Computed values

potassium metaarsenate in P1̄ by r²SCAN → rigidity modulus 11 GPa, Young's modulus E 27 GPa
RuTaSi in Pnma by r²SCAN → V/N 14.6 Å3/atom
BiNa₃Te₃ in P2₁3 by HSE → calculated direct gap E_g^dir 1.93 eV
CoW₃B₃ in Cmcm by revTPSS → net magnetization 0.00 μ_B/atom
CaPd2Ga2 in P4/nmm, (111) surface by r²SCAN → surface energy per unit area 1.09 J m-2
Al₂MgGeAs₄ in I4̄2m, H in an interstitial position (Hᵢ) by r2SCAN+rVV10, against HSE06's band edges → donor ionization energy ΔE_D from the conduction band edge 0.81 eV, acceptor ionization energy ΔE_A from the valence band edge 1.03 eV, depth ΔE of the deepest defect level from the closer of E_c and E_v 0.81 eV, ΔE_form(H_i, q = +1) at the VBM 0.89 eV
Al4O3(AsO4)2 in P-1 by G0W0 with spin-orbit coupling → calculated bandgap 6.25 eV
thallium cadmium trichloride in Pnma by r2SCAN+rVV10 → calculated bandgap 2.79 eV
SnCa₈Ba₇O₁₆ in Pmn2₁ by r2SCAN0 → calculated direct gap E_g^dir 3.88 eV, mass density 4.97 g/cc, E_compound − E_competing phases 141 meV per atom
Pd₄SrBaSi₄ in P4/mmm by r²SCAN → V/N 20.0 Å3/atom
IrGa₃Cu₄Te₈ in P4̄ by r²SCAN → calculated bandgap 0.00 eV
IrTbSi in Pnma by GGA-PBEsol → compression modulus 155 GPa
Hf12CdPbGe4C6 in P-6 by r²SCAN → V/N 16.5 Å3/atom
Ni₄CsP₃ in P4/mmm by r²SCAN → ⟨γ⟩_Wulff 0.53 J m-2, Wulff area ratio A_{hkl}/A_total for the dominant form 56 %, Wulff shape flatness 2.47, Wulff shape elongation 1, sphericity (Wulff construction) 0.77, formation energy of a 5 nm nanoparticle -0.446 eV atom⁻¹
Lu₄CaNaRbO₈ in P2/c by r²SCAN → compression modulus 74 GPa
GdAlO3 perovskite in Pnma by HSE → calculated direct gap E_g^dir 6.83 eV [measured: optical gap 7.08 eV (host exciton energy)]